1. orthorhombic GdNiO₃: r2SCAN (remark: the magnetic order is undecided) maximum local moment m_max 6.86 Bohr magnetons, spontaneous magnetization 1.74 T, abs((N_↑ − N_↓)/(N_↑ + N_↓)) at E_F 100 %, energy advantage of parallel spin alignment over the best alternative arrangement 1 meV per magnetic atom [observed: saturation moment per atom = 1.5 μB (powder, in a saturating field, 2 K, magnetization to 14 T)]
2. Sc₂PbB₃ (P3̄m1): r2SCAN+rVV10 volume 13.9 Å³/atom
3. Sn₂Nb₂O₇ (P1̄): r2SCAN+rVV10 theoretical density 5.70 g/cm³, energy above the convex hull of competing phases 75 meV per atom, cohesive energy 6.02 eV/atom
4. La2O2(SO4) (C2/c), (20-1) surface, against: GaN: HSE06, as a correction to r2SCAN (remark: about 0.7 eV more on a face of like energy) HSE06 ionization potential 7.29 eV, depth of the HSE06 conduction band minimum below the vacuum level 0.41 eV
5. Y₄RhSe₃ (Cmcm), (2 2 1) face: r2SCAN surface energy 0.84 J/m^2
6. Rb₃K₉SiTe₃F₁₀ (R32): HSE06 E_form -2.38 eV/atom
7. Al3O4(OH) (Cc), compare: mixture: LDA against the same mixture relaxed again LDA decomposition energy (compound minus competing-phase mixture) 34 meV per atom
8. NiCr₂O₇ (P1̄): r2SCAN+U E_form -1.53 eV/atom